With PET-MAD-S 1.6 (machine-learned potential), we obtain for AtClH8N2 in F-43m (at 3 GPa) a V/N of 11 Å³ per atom. With PBEsol, we obtain for InZr4Cu in P4/mmm a V/N of 20 Å³ per atom. With r²SCAN+D3(BJ)-ATM, we obtain for In2MgN4Sn in I-42m a V/N of 15 Å³ per atom. With PBEsol, we obtain for GeSi2W6 in P-62m a V/N of 15 Å³ per atom. With PBEsol, we obtain for zinc-blende CdS in F-43m (-0.5% biaxial strain in the (110) plane) a V/N of 25 Å³ per atom. Experiment gives unstrained CdS (F-43m) a volume of 24.81 Å³/atom (diffraction). Calculations on A15 W (-0.5% uniaxial strain along [110]) with GFN1-xTB (tight binding) yield a V/N of 18 Å³ per atom. Experimentally, unstrained W (Pm-3n) has a volume of 16.42 Å³/atom (diffraction). With HSE06, we obtain for CoHf2V3 in R-3m (+2% uniaxial strain along [11-20]) a V/N of 15 Å³ per atom. With r²SCAN+rVV10, we obtain for Ge2Si3Sn in I-4m2 a V/N of 23 Å³ per atom.